Calculated properties

crystal & space group & case & theory & remark & result & expt. \\
\hline
cubic boron nitride & Fm$\bar{3}$m & - & r2SCAN & - & calculated direct gap E$_g$,dir 6.538 eV & BN (hexagonal (layered), P63/mmc): smallest direct gap = 6.42 eV (film, 300 K, photocurrent excitation spectroscopy) \\
orthorhombic iron distannide & Fmmm & - & v2-sregTM & - & magnetic moment 0.0 μ_B/atom & - \\
Mg2Zn2Se3S & Pc & - & PBEsol & - & static dielectric constant κ 8 & - \\
ErCoCu & Imma & - & PET-OMat-S (machine-learned potential) & - & lowest zone-center optical phonon frequency (negative if imaginary) 92.96 cm⁻¹ & - \\
cubic IrRh$_7$ & Fm$\bar{3}$m & - & rMS-RPBEl & - & density of states N(E) averaged over approximately E$_F$ ± 0.2 eV 1.229 states/eV per atom & - \\
monoclinic Sn$_2$PtS$_4$Se$_2$ & C2/m & +0.5% biaxial strain in the (100) plane & evGW@r2SCAN & - & calculated direct gap E$_g$,dir 2.166 eV & - \\
trigonal GaAl$_3$N$_3$P & P3m1 & - & RPA@r2SCAN & - & heat of formation -0.9 eV per atom & - \\
MoN2 & P-6m2 & - & PBEsol on HSE06 bands+SOC & - & in-plane (ab) hole mobility at 300 K 1951 cm²/Vs; c-axis μ$_p$ at 300 K 5068 cm²/Vs; average hole drift mobility in the plane of strain at 300 K 1951 cm²/Vs; out-of-plane hole mobility at 300 K (normal to the strain plane) 5068 cm²/Vs & - \\
tetragonal TiPtRhZn & I$\bar{4}$m2 & - & r2SCAN & - & density of states N(E) averaged over approximately E$_F$ ± 0.2 eV 0.329 states/eV per atom; mean Fermi speed 6.130 10⁵ m/s; free-carrier plasma energy averaged over all directions 4.905 eV; intraband plasma frequency ω$_p$ (E ∥ c) 7.695 eV; directionally averaged resistivity–mean free path product 13.40 10⁻¹⁶ Ω m²; ρ$_0$ × λ (∥ c) 5.547 10⁻¹⁶ Ω m² & - \\
orthorhombic Co$_2$RhNi$_3$Mg$_6$ & Immm & -2% biaxial strain in the (001) plane & PBEsol & - & lowest zone-center optical phonon frequency (negative if imaginary) 78.14 cm⁻¹ & - \\
orthorhombic Ga$_4$AlAs$_2$Bi$_3$ & Imm2 & - & HSE06 & - & cell volume per atom 28 Å³ per atom & - \\
PbCdSn2Te4 & P2/m & -0.8% uniaxial strain along [001] & r2SCAN & - & lowest zone-center optical phonon frequency (negative if imaginary) 13.09 cm⁻¹ & - \\
FeGaSi & F-43m & on the lattice of FeGaGe & PET-OMat-S (machine-learned potential) & without LO-TO splitting & highest optical phonon frequency at Γ 240 cm⁻¹ & - \\
orthorhombic Rb$_3$KH$_4$ & Cmmm & - & LDA & - & heat of formation -0.2 eV per atom & - \\
trigonal potassium tellurite & P321 & - & TASK & - & effective mass of electrons 1.47 m_e & - \\
tetragonal V$_3$B$_2$ & P4/mbm & - & PBEsol & - & ab-plane electron-phonon resistivity at 300 K 11.30 μΩ·cm; c-axis ρ$_e$-ph at 300 K 6.587 μΩ·cm; electron-phonon coupling constant λ 0.169; electronic mean free path ℓ at 300 K 15.75 nm & resistivity = 19 μΩ cm \\
A15 Ti$_3$Pt & - & - & optB86b-vdW & - & density of states N(E) averaged over approximately E$_F$ ± 0.4 eV 1.250 states/eV per atom & - \\
hexagonal ScPt$_2$Ga & P6$_3$/mmc & - & PET-MAD-S 1.6 (machine-learned potential) & - & bulk modulus 151 GPa & - \\
TaTi3Sb2P2 & P3m1 & - & PET-OMat-S (machine-learned potential) & - & heat of formation -0.8 eV per atom & - \\
α-hafnium & - & +1% biaxial strain in the (10-10) plane, other dimensions held & r2SCAN & - & density of states N(E) averaged over approximately E$_F$ ± 0.2 eV 0.682 states/eV per atom; mean Fermi speed 4.528 10⁵ m/s; free-carrier plasma energy averaged over all directions 4.205 eV; directionally averaged resistivity–mean free path product 14.35 10⁻¹⁶ Ω m²; energy relative to the unstrained structure 3.657 meV atom⁻¹; average in-plane normal stress (+ tensile, − compressive) 2.467 GPa & - \\
cubic Y$_2$AuPd & Fm$\bar{3}$m & on the lattice of Y2RhPd & HSEsol & - & calculated band-gap energy 0.0 eV & - \\
tetragonal Fr$_4$Na$_4$Te$_3$Se & I4mm & - & PBEsol & - & harmonic mean of the directional hole effective masses 0.838 m_e; modulus of rigidity (Hill average) 7.91 GPa; E$_{Hill}$ 20.49 GPa; maximum zone-centre vibrational frequency of the computational cell 184.1 cm⁻¹; mixing enthalpy with respect to P4/nmm FrNaTe and P4/nmm FrNaSe 6.631 meV atom⁻¹; Hill-averaged Poisson ratio 0.295 & - \\
tetragonal lead(IV) sulfide & I4/mcm & +1.2% uniaxial strain along [100] & PBEsol & - & cell volume per atom 23 Å³ per atom & - \\
monoclinic niobium pentoxide & C2/m & +1.6% uniaxial strain along [100] & HSE06 & - & calculated band-gap energy 4.0 eV & unstrained Nb2O5 (phase not stated): band gap = 3.4 eV (approximate) \\